Computed values

| crystal | symmetry | case | method | remark | result | measured |
|---|---|---|---|---|---|---|
| YRuZn2 | I4/mmm | neutral Y-on-Zn antisite, 32-atom cell | optPBE-vdW | - | density of states N(E) averaged over approximately E<sub>F</sub> ± 0.4 eV 0.410 states/eV per atom | - |
| rock-salt aluminum monophosphide | - | - | SevenNet-0 (machine-learned potential) | - | V/N 16.2 Å3/atom | - |
| BaSrAg2P2 | P-3m1 | Ge substituting for P, 1 in 8 | B1WC | doubtful | net spin magnetic moment per cell 0.000 Bohr magnetons; highest spin magnetic moment among all atomic sites 0.000 Bohr magnetons | - |
| Li<sub>2</sub>SiTeO<sub>6</sub> | R3 | vanadium substitutional on tellurium, site fraction 1/7 | DFT (PBEsol) | - | net spin magnetic moment per cell 1 Bohr magnetons; highest spin magnetic moment among all atomic sites 0.167 Bohr magnetons | - |
| (001)-oriented Al<sub>3</sub>Ag<sub>4</sub> surface | I4/mmm | thickness t = 13.9 Å | DFT (r2SCAN) | - | vacuum work function 4.71 eV | - |
| (100)-oriented Cu<sub>3</sub>NiCo<sub>3</sub> surface | I4mm | thickness t = 6.2 Å | PET-OMat-S (machine-learned potential) | - | E<sub>surf</sub> 2.14 J/m2 | - |
| Ta7NbN4 | P3m1 | neutral Ta interstitial, 48-atom cell | BEEF-vdW | - | density of states N(E) averaged over approximately E<sub>F</sub> ± 0.4 eV 0.453 states/eV per atom | - |
| TaNbO5 | Cc | neutral H interstitial, 28-atom cell | DFT-LDA | - | net spin magnetic moment per cell 1 Bohr magnetons; highest spin magnetic moment among all atomic sites 0.503 Bohr magnetons | - |
| Sn<sub>2</sub>SSe<sub>2</sub>Te | C2/m | neutral selenium vacancy, 24-atom host supercell, chemical potentials taken from the elemental phases | vdW-DF2 | - | ΔE<sub>f</sub> 0.31 eV | - |
| (001)-oriented marcasite-type ruthenium dinitride surface | - | thickness t = 4.0 Å | hybrid DFT (HSE06) | - | density of states N(E) averaged over approximately E<sub>F</sub> ± 0.2 eV 0.299 states/eV per atom | - |
| InAg | P6/mmm | neutral indium vacancy (site 1 of 2), In-rich case, periodic cell with 36 atoms | DFT (PBEsol) | - | ΔE<sub>f</sub> 0.79 eV | - |
| wolframite-type ScNbO4 | P2/c | - | hybrid DFT (HSE06) | - | theoretical largest gap near E<sub>F</sub> 5.215 eV; theoretical E<sub>LUMO</sub> − E<sub>HOMO</sub> 5.215 eV | band gap 4.8 eV (monoclinic wolframite-type, powder, UV-vis diffuse reflectance) |
| Pd<sub>6</sub>YSb | P4/mmm | indium substitutional on antimony, site fraction 1/4 | optPBE-vdW | - | density of states N(E) averaged over approximately E<sub>F</sub> ± 0.4 eV 0.426 states/eV per atom | - |
| (100)-oriented AlPtCa surface | P4/nmm | thickness t = 4.2 Å | DFT (r2SCAN) | - | E<sub>surf</sub> 1.01 J/m2 | - |
| (001)-oriented ZrSi<sub>2</sub>O<sub>6</sub> surface | C2/c | thickness t = 10.2 Å | rigid-ion Morse (force field) | - | E<sub>surf</sub> 2.19 J/m2 | - |
| Cu<sub>3</sub>VZr<sub>2</sub> | R-3m | - | optB88-vdW | - | formation enthalpy -0.04 eV/atom | - |